Simulation summary

r2SCAN+rVV10 gives K5AgO2Se [P4/mmm] (-2% uniaxial strain along [001]) a volume of 28 Å³/atom.
r2SCAN meta-GGA predicts that ScTiPbN [P-3m1] has a formation energy of -1.2 eV/atom.
PBEsol+DMFT predicts that MnFe5GeGa [Amm2] (+0.5% strain applied along the [010] axis) has a largest lasting moment of a d shell in the paramagnet of 2.164 μB and a largest instantaneous moment of a d shell of 2.763 μB.
HSE06+D3(BJ) gives Ti3S4Te2 [P3m1] (on the lattice of Hf3S4Te2) a theoretical band gap of 0.0 eV.
M11 gives Ba2HfSTe2Se [Immm] ((010)-plane biaxial strain: +1.6%, cell clamped out of plane) a theoretical band gap of 5.5 eV.
DFT (PBEsol) gives Zr4Co4AlSn [C2/m] a formation energy of -0.5 eV/atom.
SCAN predicts that Ba3As2P [P-62m] (remark: doubtful: it includes the strain energy of another functional's geometry) has a formation energy of -1.2 eV/atom.
DFT (PBEsol) predicts that silicon(IV) selenide (SiSe2) [P21/c] has a volume of 25 Å³/atom. Measurements on SiSe2 (Ibam) find a volume of 28.25 Å³/atom (diffraction).
DFT (PBEsol) gives RePd6Au2 [C2/m] a density of states within about 0.2 eV of the Fermi level of 1.137 states/eV per atom.
r2SCAN meta-GGA gives Ag2Sb2MnTe6 [C2/m] a density of states within about 0.4 eV of the Fermi level of 0.408 states/eV per atom, a spin polarisation near the Fermi level of 36.43 %, a shear modulus (Hill average) of 17.51 GPa, a Young's modulus (Hill average) of 45.93 GPa, a largest spin moment on one atom of 4.256 μB and a Poisson's ratio (Hill average) of 0.312.
r2SCAN meta-GGA gives PbAs2O6 [P-31m] a volume of 13 Å³/atom.
DFT (PBEsol) predicts that Cu2ZnTiS2Se2 [Fmm2] has a hole mass (harmonic mean over directions) of 0.802 m_e, a shear modulus (Hill average) of 17.48 GPa, a Young's modulus (Hill average) of 48.86 GPa, a Poisson's ratio (Hill average) of 0.398 and a longitudinal speed of sound in a polycrystal of 4.605 km/s.
LDA+U predicts that LaRu2Si2 [I4/mmm] has a density of states within about 0.2 eV of the Fermi level of 0.420 states/eV per atom.
r2SCAN meta-GGA gives BaGe2As2 [P42mc] a theoretical smallest direct gap of 0.643 eV.
MVS predicts that InAl2P2As [P3m1] has an electron effective mass of 0.41 m_e.
GW (G0W0@HSE06) predicts that CdBeSeTe [R3m] has a theoretical smallest direct gap of 1.638 eV.
DFT-LDA predicts that Ge3Sc2Se3Te3 [R3m] (+1.2% biaxial strain parallel to (0001)) has a density of states within about 0.4 eV of the Fermi level of 0.248 states/eV per atom.
DFT (PBEsol) predicts that Ge2SiN4 [Fd-3m] (-1.5% biaxial strain in the (001) plane) has a lowest optical phonon at the zone centre (negative if imaginary) of 138.9 cm⁻¹, a mean electronic relative permittivity of 6.219 and a long-wavelength refractive index (mean over directions) of 2.494.
r2SCAN meta-GGA gives BaSr4Ca4 [I4/mmm] a volume of 51 Å³/atom.
HSE12 gives LaCuPb [P63mc] a theoretical band gap of 0.0 eV.
rVV10 gives C4H8N2S2 [C2/c] (external pressure of 2 GPa) a hole mass (harmonic mean over directions) of 2.403 m_e.
PET-OMat-S (machine-learned potential) predicts that KLaAs [Imm2] has a volume of 32 Å³/atom.
AM05 gives BaBiSe2F [P4/nmm] an electron effective mass of 0.15 m_e.
r2SCAN meta-GGA predicts that Zn4P6N12S [I-43m] (-1.5% uniaxial strain along [111]) (remark: doubtful) has a hole mass (harmonic mean over directions) of 1.963 m_e.